Calculated properties

| formula | symmetry | system | experimental value | method | remark | result |
|---|---|---|---|---|---|---|
| TiPt2Si6 | P-3m1 | in the unit cell of TiNi2Si6 | - | LDA | - | DOS near EF (about ±0.2 eV) 0.399 states/eV per atom |
| B2S2O9 | C2 | +0.5% biaxial strain in the (001) plane | - | mTASK | - | effective mass of electrons 0.92 m0 |
| Ag2CdSiS2Se2 | C2 | biaxially strained by +1.6% in the (001) plane | - | HSE06 | - | longest Cd bond length in the first coordination shell 2.680 angstrom |
| CoIrCuZn | F-43m | - | - | v2-sregTM | - | calculated band gap 0.0 eV |
| TiVMoGa4 | I-4m2 | - | - | r²SCAN | - | formation energy from the elements -0.3 eV/atom |
| Sn | P6/mmm | - | Sn (α): band gap 0.0 eV (300 K, direct) | HSE06 | - | calculated band gap 0.0 eV |
| Pt2GaS3 | Cm | - | - | r²SCAN | - | calculated band gap 0.0 eV |
| N-Nb2O5 | - | biaxially strained by -1.2% in the (001) plane | unstrained Nb2O5 (C2/c): volume 11.91 Å³/atom (diffraction) | PBEsol | - | average volume per atom 14 Å³/atom |
| NaUSe4 | R-3m | - | - | PBEsol | doubtful: the cell is unstable against strain in DFT | elastic constant C11 52.62 GPa; elastic constant C12 49.92 GPa; elastic constant C13 28.92 GPa; elastic constant C33 32.41 GPa; elastic constant C44 -9.35 GPa |
| Ga3Al3P4N2 | P3m1 | biaxially strained by -1.2% in the (11-20) plane | - | PBEsol+D3(BJ)-ATM | - | elastic strain energy 3.237 meV atom⁻¹; mean in-plane stress σ∥ (positive = tensile) -2.748 GPa |
| TlSbTe2 | R-3m | under 4.5 GPa | - | r²SCAN | - | volume change -10.14 % |
| Ir8Co | I4/mmm | - | - | PET-OMat-S (machine-learned potential) | - | frequency of the lowest Γ-point optical mode (negative values denote imaginary frequencies) 109.0 cm^-1 |
| PbBi3O7 | C2221 | - | - | MACE-MPA-0 (machine-learned potential) | - | average volume per atom 16 Å³/atom |
| Y2Pt4ZnIn3 | P-4m2 | - | - | SCAN | - | DOS near EF (about ±0.2 eV) 0.397 states/eV per atom |
| Ba2PtO2F2 | I4/mmm | - | - | SevenNet-l3i5 (machine-learned potential) | - | bulk modulus K 83 GPa |
| Tl3NbP2Cl2 | Fmm2 | - | - | r2SCAN+rVV10 | - | formation energy from the elements -0.5 eV/atom |